Compound, Symmetry, System, Theory, Remark, Result, measured
YAlN2, Ima2, -, PBEsol, doubtful: it includes the strain energy of another functional's geometry, formation energy -1.3 eV/atom, -
La2YAl3O9, P-3m1, +1.6% uniaxial strain along [11-20], r2SCAN, -, mean transverse strain -0.329 %, -
Cd4Mg2S3Se3, P3m1, -, MACE-MPA-0 (machine-learned potential), -, volume 27 Å³/atom, -
SrAl2TiO6, R32, -, r2SCAN, -, lattice constant a 5.193 Å; lattice constant c 12.94 Å; density 4.707 g/cm³; mean distance to the nearest neighbour 1.909 Å, -
MgPbSSe, P3m1, on the lattice of MgCdSSe, PBEsol, doubtful, mean electronic relative permittivity 7.369, -
δ-Ni5Ga3, -, -2% uniaxial strain along [001], PET-OMAD-S (machine-learned potential), -, volume 11 Å³/atom, unstrained Ni5Ga3 (Cmmm): volume = 11.92 Å³/atom (diffraction)
Pr2V2O7, Fd-3m, -, PBEsol, -, density 6.370 g/cm³; mean distance to the nearest neighbour 2.012 Å; lattice constant a 10.11 Å; mean distance from the Pr site to its 2 nearest neighbours 2.189 Å, -
fluorite-type SrF2, -, at 8 GPa, PBE+D4, -, static dielectric constant 6, "SrF2 (fluorite, Fm-3m) at ambient pressure: static permittivity = 6.5 (298 K)"
BaSrZr2S6, P-6m2, at 1 GPa, PET-OMat-S (machine-learned potential), -, volume 25 Å³/atom, -
rock-salt ZrN, Fm-3m, +1.5% biaxial strain in the (110) plane, PBEsol, -, lowest optical phonon at the zone centre (negative if imaginary) 458.2 cm⁻¹, -
Sr2Ca2As2O, Cmm2, -, rev-vdW-DF2, -, theoretical smallest direct gap 1.270 eV, -
ScInY2O6, R3, -2% biaxial strain in the (10-10) plane, PET-OMat-S (machine-learned potential), -, volume 13 Å³/atom, -
HgZnTe2, P-4m2, -, PET-OMAD-S (machine-learned potential), -, formation energy -0.3 eV/atom, -
Sb2Sn2O7, Fd-3m, -, B3LYP, -, theoretical band gap 3.6 eV, -
Lu3Ni8Al, P63/mmc, -, PBE, -, volume 14 Å³/atom, -
zinc-blende AlP, F-43m, -, SevenNet-l3i5 (machine-learned potential), -, shear modulus (Hill average) 41.53 GPa; Young's modulus (Hill average) 107.3 GPa; elastic constant C11 120.3 GPa; elastic constant C12 68.92 GPa; elastic constant C44 57.26 GPa; Poisson's ratio (Hill average) 0.292, -
ZnSnN2, R3m, on the lattice of ZnGeN2, PBEsol, without LO-TO splitting, highest zone-center phonon frequency 729 cm-1, -
Sr2TiSnO6, I4/m, +1.6% uniaxial strain along [100], MACE-MPA-0 (machine-learned potential), -, "energy relative to the unstrained cell 2.139 meV/atom; uniaxial stress, positive in tension 3.296 GPa", -
Sn3As4, P-43m, -, PET-OMat-S (machine-learned potential), -, volume 29 Å³/atom, -
cubic Laves phase CaNi2, -, at 1.5 GPa, SevenNet-l3i5 (machine-learned potential), -, volume 15 Å³/atom, -
Hg5S3Se2, R3m, -, Stillinger-Weber (force field), -, volume 26 Å³/atom, -
KNaWCl6, F-43m, -, SevenNet-0 (machine-learned potential), -, lowest optical phonon at the zone centre (negative if imaginary) -70.03 cm⁻¹, -
Mn3WO6, R3, -, PBEsol, -, density 6.741 g/cm³; mean distance to the nearest neighbour 1.974 Å; lattice constant a 5.204 Å; lattice constant c 14.01 Å; mean distance from the W site to its 6 nearest neighbours 1.957 Å, "a = 5.323, c = 14.059 Å (Ni3TeO6-type, 290 K, hexagonal setting, combined synchrotron X-ray and neutron powder Rietveld refinement)"
wurtzite SiGe, P63mc, -2.4% biaxial strain in the (11-20) plane, PET-OMAD-S (machine-learned potential), -, "energy relative to the unstrained cell 12.05 meV/atom; mean in-plane stress, positive in tension -3.865 GPa", -